Computed values

Within PBE, SnZrS<sub>2</sub>Se<sub>2</sub> (space group C2) (uniaxial strain ε = +3% along [010]) is found to have a lattice constant a of 8.528 Å, a lattice constant b of 10.86 Å, a lattice constant c of 5.984 Å, a density of 3.623 g/cm³, a mean distance to the nearest neighbour of 2.468 Å and a shortest distance from Se to its first shell of neighbours of 2.556 Å.
Within vdW-DF, WMoS2Se2 (space group P-6m2) is found to have a volume of 21.5 Å³/atom.
Ti<sub>2</sub>CO<sub>2</sub> (space group I4/mmm) (P = 6 GPa) was studied in LDA, where its volume equals 10.9 Å³/atom.
Within PBE, NiCoO<sub>2</sub> (space group P2/m) (+1.6% equibiaxial strain in (100)) is found to have a longest distance from Co to its first shell of neighbours of 2.161 Å and a strain normal to the (100) plane of -1.584 %.
Cs<sub>2</sub>IBr (space group Fm-3m) was studied in WC (remark: doubtful), where its hole mass (harmonic mean over directions) equals 1.020 m_e.
Within PBE+D3, a 2D sheet of CdI<sub>2</sub> (in-plane strain: +0.8%, biaxial) is found to have an electron affinity of 3.90 eV.
Ni<sub>2</sub>IrSi<sub>6</sub> (space group Immm) was studied in PBEsol, where its volume equals 13.8 Å³/atom.
ZrHfO<sub>4</sub> (space group P-4m2) (P = 6 GPa) was studied in GW (G₀W₀@PBE), where its theoretical band gap equals 5.92 eV.
Bi<sub>2</sub>Al<sub>4</sub>AsSb (space group P-42m) was studied in LDA (remark: without LO-TO splitting), where its top optical phonon equals 349 cm-1.
Within PBEsol, Ti<sub>2</sub>SrBaO<sub>6</sub> (space group Pm) is found to have a shortest distance from Sr to its first shell of neighbours of 2.653 Å and a longest distance from Sr to its first shell of neighbours of 2.861 Å.
Within r2SCAN, a 2D sheet of PtHfS<sub>2</sub>Se<sub>2</sub> (in-plane strain: +1.6%, biaxial) is found to have an energy relative to the unstrained cell of 4.708 meV/atom and a mean in-plane stress, positive in tension of 1.293 N/m.
beta-AlPt was studied in PET-OMat-S (machine-learned potential), where its shear modulus (Hill average) equals 31.22 GPa, its Young's modulus (Hill average) equals 88.60 GPa, its elastic constant C11 equals 191.5 GPa, its elastic constant C12 equals 176.8 GPa, its elastic constant C44 equals 72.56 GPa and its Poisson's ratio (Hill average) equals 0.419.
Mg5Zn3O8 (space group R3m) (+1% biaxial strain in the (0001) plane) was studied in SevenNet-0 (machine-learned potential), where its volume equals 10.1 Å³/atom.
ScInN2 (space group R-3m) (-2% biaxial strain in the (10-10) plane) was studied in MACE-MPA-0 (machine-learned potential), where its volume equals 11.8 Å³/atom.
WNiAu (space group P63/mmc) was studied in PBE, where its energy of formation equals 0.14 eV/atom.
Within PET-MAD-S 1.6 (machine-learned potential), wurtzite HgTe (cell parameters taken from CdTe) (remark: without LO-TO splitting) is found to have a top optical phonon of 142 cm-1. Measurements on HgTe (zinc blende, F-43m) find a highest zone-centre phonon of 116 cm⁻¹ (film, 1.5 K, resonant Raman scattering).
LiYPCl (space group R3m) was studied in PBE+D3(BJ), where its volume equals 21.2 Å³/atom.
Within PET-OMAD-S (machine-learned potential), NbTaP<sub>2</sub> (space group P4/mmm) is found to have a bulk modulus of 189 GPa.
Pb<sub>2</sub>FeMnY<sub>2</sub> (space group P-4m2) was studied in RPBE, where its net moment equals 1.08 μB/atom.
WMoS2Te2 (space group P-6m2) was studied in r2SCAN+rVV10, where its volume equals 21.5 Å³/atom.
MoP (space group P-6m2) was studied in PBE, where its lattice constant a equals 3.242 Å, its lattice constant c equals 3.193 Å, its density equals 7.250 g/cm³ and its mean distance to the nearest neighbour equals 2.460 Å. Experiment gives it a = 3.23 Å (hP2) and a density of 7.5 g/cm³.
Within PBEsol, ZrTi<sub>2</sub>CN<sub>2</sub> (space group P3m1) (uniaxial strain ε = +1% along [1-100]) is found to have a volume of 10.5 Å³/atom.
Within r2SCAN, Pd<sub>5</sub>La (space group P6/mmm) (-1.5% equibiaxial strain in (0001)) is found to have a density of states within about 0.2 eV of the Fermi level of 0.735 states/eV per atom, an energy relative to the unstrained cell of 6.264 meV/atom and a mean in-plane stress, positive in tension of -3.874 GPa.
sperrylite (PtAs<sub>2</sub>) was studied in rev-vdW-DF2, where its volume equals 18.6 Å³/atom. When it is measured, the volume is 17.71 Å³/atom (diffraction).
rock-salt PbSe (space group Fm-3m) was studied in PBE, where its longitudinal speed of sound in a polycrystal equals 3.297 km/s, its transverse speed of sound in a polycrystal equals 1.908 km/s and its elastic Debye temperature equals 202.1 K. Experimentally, it has a longitudinal speed of sound of 3220 m/s (NaCl type), a transverse speed of sound of 1750 m/s (300 K, ultrasonic pulse-echo) and a Debye temperature of 141 K (rock-salt).
Within PBEsol, RuCoSi2 (space group P21) is found to have a mean distance from the Co site to its 13 nearest neighbours of 2.598 Å.
Within LDA, trigonal ordered GaTe0.25Se0.25S0.5 (space group P3m1) (remark: doubtful: it includes the strain energy of another functional's geometry) is found to have an energy of formation of -0.55 eV/atom.
Within PBEsol, InLiPI (space group R3m) (P = 0.5 GPa) is found to have a volume of 23.9 Å³/atom.
Within PBE, a sheet of P2SeS2 is found to have a mean distance to the nearest neighbour of 2.180 Å, a height between the outermost atoms of 2.763 Å, a lattice constant a of 4.777 Å, a lattice constant b of 11.77 Å and a mean distance from the P site to its 3 nearest neighbours of 2.206 Å.
In<sub>2</sub>Cu<sub>2</sub>AgAu (space group P-6m2) was studied in PET-OMat-S (machine-learned potential), where its lowest optical phonon at the zone centre (negative if imaginary) equals -47.85 cm⁻¹.
Within r2SCAN, BiAuS<sub>2</sub> (space group P-6m2) is found to have a mean electron mass of 0.41 m_e.
Cu2PbPAs (space group P4mm) (at 4 GPa) was studied in PET-OMat-S (machine-learned potential), where its volume equals 19.9 Å³/atom.